Simulation summary

We ran DFT-HSE06 on Sn2NiFeV2 (space group I-42d) and found that its calculated widest DOS gap near the Fermi level EF is 0.720 eV and its calculated highest occupied to lowest unoccupied eigenvalue gap is 0.720 eV. When a Bi dopant on a Ge site (BiGe) (4-fold site) in Ge3N4 (space group I41/amd) (substituted fraction x = 1/12) is calculated with DD-r2SCANH (remark: doubtful), the calculated widest DOS gap near the Fermi level EF is 0.995 eV, the total spin moment per cell is 0.000 μB and the largest local magnetic moment (spin contribution) is 0.000 μB. As measured, MgZn2O3 (alloy, P63mc) has a band gap of 3.99 eV (film, optical transmission). We ran DFT-r2SCAN on Li substituting for Zn (site 4 of 4) in MgZn2O3 (space group P3m1) (1 in 16) and found that its calculated widest DOS gap near the Fermi level EF is 1.933 eV and its calculated highest occupied to lowest unoccupied eigenvalue gap is 0.000 eV. Experiment gives undoped SiC (4H, P63mc) a band gap of 3.2 eV (300 K). We ran PBE0 on a Na dopant on a Si site (NaSi) (site 2 of 2) in 4H-SiC (space group P63mc) (substituted fraction x = 1/16) (remark: doubtful) and found that its calculated widest DOS gap near the Fermi level EF is 0.966 eV, its total spin moment per cell is 0.500 μB and its largest local magnetic moment (spin contribution) is 0.120 μB. Experimentally, undoped TiO2 (rutile, P42/mnm) has a band gap of 3.0 eV (direct). When Ir substituting for Ti in rutile TiO2 (space group P42/mnm) (1 in 8) is calculated with DFT-HSE06 (remark: doubtful), the calculated widest DOS gap near the Fermi level EF is 1.277 eV. When In3Ga4AlN8 (space group R3m) is calculated with TM, the calculated widest DOS gap near the Fermi level EF is 0.250 eV and the calculated highest occupied to lowest unoccupied eigenvalue gap is 0.250 eV. We ran HSE12s on a neutral Ti vacancy (site 1 of 2) in ZrTi2GeO8 (space group Cmm2) (48-atom cell) (remark: doubtful) and found that its calculated widest DOS gap near the Fermi level EF is 1.928 eV. We ran DFT-r2SCAN on an Ag dopant on a Ge site (AgGe) in Ba2GeP2 (space group P21/c) (substituted fraction x = 1/8) and found that its calculated widest DOS gap near the Fermi level EF is 0.622 eV and its calculated highest occupied to lowest unoccupied eigenvalue gap is 0.000 eV. Measurements on In0.20Ga0.80N (alloy, P63mc) find a band gap of 2.4 eV (film, 298 K, n-type, corrected for Fermi energy using interpolated electron mass, resonant Raman scattering). We ran DFT-PBEsol on a neutral Ga vacancy defect (VGa) (site 3 of 4) in Ga4InN5 (space group Cm) (30-atom host supercell) and found that its calculated widest DOS gap near the Fermi level EF is 0.701 eV and its calculated highest occupied to lowest unoccupied eigenvalue gap is 0.042 eV. When zircon-type VGdO4 is calculated with DSH, the calculated widest DOS gap near the Fermi level EF is 5.766 eV, the calculated highest occupied to lowest unoccupied eigenvalue gap is 5.766 eV and the largest local magnetic moment (spin contribution) is 6.988 μB. We ran DFT-HSE06 on a Tl dopant on an Al site (TlAl) in 2H delafossite AlCuO2 (substituted fraction x = 1/18) and found that its calculated widest DOS gap near the Fermi level EF is 3.116 eV and its calculated highest occupied to lowest unoccupied eigenvalue gap is 3.116 eV. We ran MS0 on a neutral Cu interstitial in GaAlSb2 (space group R3m) (32-atom cell) and found that its calculated widest DOS gap near the Fermi level EF is 0.220 eV and its calculated highest occupied to lowest unoccupied eigenvalue gap is 0.000 eV. When a neutral O vacancy (site 3 of 4) in SnGe3O8 (space group P2/m) (48-atom cell) is calculated with DFT-HSE06, the calculated widest DOS gap near the Fermi level EF is 2.076 eV and the calculated highest occupied to lowest unoccupied eigenvalue gap is 2.076 eV. We ran HISS on a neutral Te vacancy in RbLiTe (space group P4/nmm) (48-atom cell) and found that its calculated widest DOS gap near the Fermi level EF is 2.203 eV and its calculated highest occupied to lowest unoccupied eigenvalue gap is 1.321 eV. We ran DFT-PBEsol on a Se dopant on a S site (SeS) (6-fold site) in HfBaS3 (space group Cmmm) (substituted fraction x = 1/18) and found that its calculated widest DOS gap near the Fermi level EF is 0.612 eV and its calculated highest occupied to lowest unoccupied eigenvalue gap is 0.612 eV. We ran DFT-HSE06 on a neutral La vacancy defect (VLa) (site 1 of 4) in H-type La2Si2O7 (44-atom host supercell) and found that its calculated widest DOS gap near the Fermi level EF is 4.423 eV, its calculated highest occupied to lowest unoccupied eigenvalue gap is 0.172 eV, its total spin moment per cell is 3 μB and its largest local magnetic moment (spin contribution) is 0.660 μB.